formula, space group, system, functional, remark, result, experiment
AlIn5N5P, P3m1, -, GGA-PBEsol, -, density 6.079 g/cc; avg. NN distance rNN 2.123 Å; cell length a 3.535 Å; c-axis lattice parameter 17.73 Å; mean first-shell distance ⟨R⟩ for the In site 2.159 Å, -
N2NbTi, R-3m, -, DFT-LDA, -, DOS within ~0.2 eV of EF 0.431 states/eV per atom; average Fermi velocity 7.120 10⁵ m/s, -
rock-salt PbTe, -, -, PBE0@PBE, -, theoretical band gap Eg 1.59 eV, "band gap = 0.31 eV (rock salt, 300 K)"
TiNbO4, I-4m2, -, GGA-PBE, -, volume per atom 12.6 Å^3/atom, -
N4NbTi2V, R3m, +3% (10-10) biaxial strain, GGA-PBEsol, -, perpendicular strain ε⊥ along the (10-10) normal -2.247 %, -
aluminate sodalite Al6Cd4O12S, -, "uniaxially strained by -3% along [111], zero transverse strain", GGA-PBE, -, E_strain 6.943 meV atom⁻¹; stress along the uniaxial loading direction (positive for tension) -4.534 GPa, -
AsGaNi, F-43m, -, GGA-PBE, -, c44 33.92 GPa; Voigt-Reuss-Hill Poisson ratio ν_VRH 0.368; longitudinal acoustic velocity (polycrystalline average) 4.568 km s⁻¹; transverse sound velocity vt of the polycrystalline aggregate 2.087 km s⁻¹; Debye temperature ΘD from the average sound velocity 277.6 K, -
α-GeTe, R3m, pressure: 6 GPa, r²SCAN, -, cell length a 4.079 Å; c-axis lattice parameter 10.22 Å; density 6.771 g/cc; avg. NN distance rNN 2.780 Å; shortest Ge–X distance (X in the first shell) 2.780 Å; maximum first-shell bond length around germanium 3.046 Å, "GeTe (R3m) at ambient pressure: a = 4.163 Å (powder X-ray diffraction), density = 6.19 g/cm³ (298 K)"
BaAlSiH, P3m1, -2.4% biaxial strain in the (0001) plane, PET-MAD-S 1.6 (machine-learned potential), without LO-TO splitting, highest Γ-point phonon frequency 1299 cm⁻¹, -
Si5Sn, P3m1, -, GFN1-xTB (tight binding), -, lowest optical-branch frequency at the BZ center (negative for an imaginary mode) 51.33 cm⁻¹, -
A15 Nb3Sb, -, -3.6% (001) biaxial strain, GGA-PBE, -, theoretical band gap Eg 0.00 eV, "unstrained Nb3Sb (Pm-3n): band gap = 0 eV (a metal, no gap)"
Cl3Ga4N3, -, 2D sheet, DFT-LDA, -, cell length a 3.226 Å; b-axis lattice constant 16.08 Å; avg. NN distance rNN 1.942 Å; out-of-plane distance between the outermost atoms 5.525 Å, -